Computed values

r2SCAN+U run on BiCo2BP2O10 [P21/m] finished: avg. spin mag. moment per Co (own + induced) = 3 Bohr magnetons
r2SCAN+rVV10 run on SrIn2P2 [P63/mmc] finished: K/μ = 1.54, longitudinal speed of sound = 4.77 km/s, vt = 2.81 km/s, mean sound velocity vm = 3.12 km/s, Debye temperature = 313 K, lower limit of lattice thermal conductivity = 0.66 W/(m·K)
r2SCAN meta-GGA run on Ba₃Ir₂Ga₄ [C2/m, monoclinic] finished: lightness in the CIE L*a*b* color space = 73, redness (a*) = 1, CIE b* = -2, CIELAB chroma C* = 2
r2SCAN+rVV10 run on VOF3 [P212121] finished: volume = 12 Å3/atom; vs expt.: VOF3 (P21/c): volume 13.02 Å³/atom (183 K, diffraction)
r2SCAN+rVV10 run on K₃Bi₃TiS₈ [R3̄m, rhombohedral] finished: mh (∥ ab) = 0.54 mₑ, effective mass of holes in the c direction = 14 mₑ
r2SCAN meta-GGA run on Er₅Pt₂Bi [I4/mcm, tetragonal] finished: Bi 6p electron count per atom (filled states) = 3.8, occupied Bi 6p band center relative to the Fermi level = -3.09 eV
r2SCAN+U run on CoFeAm2O6 [P21/c] finished: Co magnetic moment = -0.13 Bohr magnetons, Fe magnetic moment = -3.89 Bohr magnetons, Am magnetic moment = 5.41 Bohr magnetons
r2SCAN meta-GGA run on Ta₈WMo₂ [C2/m, monoclinic] finished: lightness in the CIE L*a*b* color space = 77, redness (a*) = 0.00, CIE b* = 2, CIELAB chroma C* = 2
r2SCAN+rVV10 run on CsGaS₂-mC16 [C2/c, monoclinic] finished: K/μ = 2.09, longitudinal speed of sound = 2.91 km/s, vt = 1.57 km/s, mean sound velocity vm = 1.75 km/s, Debye temperature = 168 K, lower limit of lattice thermal conductivity = 0.35 W/(m·K)
r2SCAN+rVV10 shifted to the HSE06 gap run on Y2PoS2 [P-3m1] finished: calculated onset energy in excess of the band gap Eg = 0.67 eV, direct absorption onset at α = 10 μm⁻¹ = 2.98 eV, absorption coefficient at 589 nm from direct transitions = 0.00 per μm, maximum theoretical PV efficiency for a 0.5-micrometer-thick absorber (direct absorption only) = 5.1 %
r2SCAN+rVV10 run on V₂Se₃ [C2/m, monoclinic] finished: C46 = 2.2 GPa
r2SCAN+U run on RbCr₄O₈ [I4/m, tetragonal] finished: electronic DOS at the Fermi energy = 0.21 per eV per atom